Formula  Space group  Case  Method  Remark  Result  measured
bct indium  -  -  PET-OMAD-S (machine-learned potential)  doubtful: it relaxed to a cell whose proportions differ from the given one's by over 8%  elastic constant C44 13.24 GPa; Poisson's ratio (Hill average) 0.436; longitudinal speed of sound in a polycrystal 2.574 km/s; transverse speed of sound in a polycrystal 0.865 km/s; elastic Debye temperature 99.43 K  C44 = 6.55 GPa (single crystal, 293 K), Poisson's ratio = 0.45 (polycrystal, ultrasonic pulse-echo), longitudinal speed of sound = 2460 m/s (A6 (tetragonal)), transverse speed of sound = 710 m/s, or 0.71 km/s (A6 (tetragonal)), Debye temperature = 109 K (0 K, calorimetric)
ordered In0.5Ga0.5N  R3m  +1% [0001] uniaxial strain  DFT-PBEsol  -  shear modulus (Hill average) 70.52 GPa; Young's modulus (Hill average) 183.1 GPa; elastic constant C11 260.3 GPa; elastic constant C12 98.49 GPa; elastic constant C13 82.63 GPa; elastic constant C33 316.9 GPa  -
Nb3VN4  P-6m2  -  DFT-r2SCAN  -  density of states within about 0.2 eV of the Fermi level 0.233 states/eV per atom  -
fluorite-type niobium dihydride  -  -  DFT-PBE  -  density of states within about 0.4 eV of the Fermi level 0.356 states/eV per atom; shear modulus (Hill average) 79.95 GPa; Young's modulus (Hill average) 208.8 GPa; elastic constant C11 272.0 GPa; elastic constant C12 132.9 GPa; elastic constant C44 87.72 GPa  -
CaGaGeH  P3m1  -  DFT-PBEsol  -  lattice constant a 4.102 Å; lattice constant c 4.660 Å; density 4.485 g/cm³; mean distance to the nearest neighbour 2.078 Å; mean distance from Ge to its 3 nearest neighbours 2.455 Å  a = 4.151, c = 4.8 Å (diffraction)
LaZn  Pm-3m  constrained to the LaCd lattice  DFT (LDA)  -  density of states within about 0.2 eV of the Fermi level 1.126 states/eV per atom; mean Fermi velocity 3.788 10⁵ m/s  -
AgAl3  P4/mmm  -  DFT-PBE  -  volume 16.8 Å³/atom  -
VZn3  Pm-3m  under an applied pressure of 8 GPa  PET-OMAD-S (machine-learned potential)  -  bulk modulus 170 GPa  -
L12 CuAu3  -  constrained to the LiAu3 lattice  DFT-PBEsol  -  mean Fermi velocity 8.267 10⁵ m/s; shear modulus (Hill average) 34.60 GPa; Young's modulus (Hill average) 97.10 GPa; elastic constant C11 195.4 GPa; elastic constant C12 152.5 GPa; elastic constant C44 47.72 GPa  -
rock-salt titanium carbide  Fm-3m  under an applied pressure of 6 GPa  DFT-PBEsol  without LO-TO splitting  highest zone-center phonon 562 cm-1  -
C15 LaNi2  Fd-3m  -  DFT-PBEsol  doubtful  electron-phonon coupling constant λ 0.337; electrons' mean free path at 300 K 4.987 nm  -
wurtzite beryllium oxide  P63mc  -  DFT-PBEsol  -  hole mass (harmonic mean over directions) 1.027 m_e  -
ordered Ta0.25Nb0.75  P4/mmm  constrained to the TaMo3 lattice  DFT-PBEsol  -  resistivity from phonons at 300 K (in the basal plane) 12.72 μΩ cm; resistivity from phonons at 300 K (along c) 12.35 μΩ cm; electron-phonon coupling constant λ 1.072; electrons' mean free path at 300 K 3.596 nm  -
ordered Cd0.5Hg0.5S  P-4m2  -  DFT-r2SCAN  doubtful: it includes the strain energy of another functional's geometry  energy of mixing from HgS and CdS in the F-43m structure 2.643 meV/atom  -
MgO  Fm-3m  -1% biaxial strain in the (110) plane  r²SCAN+rVV10  -  energy relative to the unstrained cell 2.811 meV/atom; mean in-plane stress, positive in tension -4.313 GPa  -
B4Sb3P  P-43m  -  DFT-PBEsol  -  hole mass (harmonic mean over directions) 0.354 m_e; highest zone-centre vibration of the computed cell 666.4 cm⁻¹; energy of mixing from BP and BSb in the F-43m structure 87.97 meV/atom  -